Simulation summary

We ran HSE06 on a sheet of InGaSeTe (space group P3m1) (2 layers) and found that its theoretical band gap is 1.79 eV. When Ca3SiGe5 (space group R3, #146) is calculated with PBE, the theoretical band gap is 0.00 eV. We ran PBE on the YSc2N3 (010) surface (space group Immm, #71) (t_film = 4.7 Å) and found that its theoretical band gap is 0.55 eV. When a sheet of orthorhombic GeS (space group Pnma) (3 layers) is calculated with PBE0@PBE, the theoretical band gap is 2.64 eV. In experiments on GeS (Pnma), the band gap is 1.6 eV (nanostructure, 60 layers, absorption edge). We ran HSE06@PBE on the ordered Sn0.5Ge0.5O2 (010) surface (space group Cmmm, #65) (t_film = 9.8 Å) and found that its theoretical band gap is 2.44 eV. When CoPt3Ni2 (space group P4/mmm) is calculated with r2SCAN, the theoretical band gap is 0.00 eV. When the LiCaN (010) surface (space group Pnma, #62) (t_film = 3.6 Å) is calculated with HSE06@PBE, the theoretical band gap is 1.07 eV. When a two-dimensional structure of 4H-stannic sulfide (3 monolayers) is calculated with HSE06, the theoretical band gap is 2.29 eV. Experiment gives bulk SnS2 (4-layer polytype, P63mc) a band gap of 2.22 eV (optical absorption). We ran HSE06@PBE on GaAl5As6 (space group Pmm2, #25) and found that its theoretical band gap is 2.13 eV. When a two-dimensional structure of ScSbSeTe2 is calculated with PBE, the theoretical band gap is 0.51 eV. We ran PBEsol on the thallium gallium selenide (100) surface (space group I4/mcm, #140) (t_film = 11.7 Å) and found that its theoretical band gap is 0.51 eV. When bulk TlGaSe2 (C2/c) is measured, the band gap is 1.93 eV. We ran LDA on HfTi2Nb3N6 (space group Pmm2, #25) and found that its theoretical band gap is 0.00 eV. We ran RPBE on the (10-10) surface of Sc2VN3 (space group P-3m1) (10.5 Å film) and found that its theoretical band gap is 0.00 eV. When beta-gallium monosulfide is calculated with HSE06@PBE, the theoretical band gap is 2.31 eV. Experimentally, it has a band gap of 2.5 eV. We ran r2SCAN0 on a two-dimensional structure of Y2GeI2 (space group R-3m, #166) (3 monolayers) and found that its theoretical band gap is 1.36 eV. When a two-dimensional structure of epsilon-indium(II) selenide (space group P-6m2, #187) (2 monolayers) is calculated with HSE06@PBE, the theoretical band gap is 1.61 eV. Experimentally, InSe (P-6m2) has an optical gap of 1.9 eV (film, 2 layers, 300 K, photoluminescence).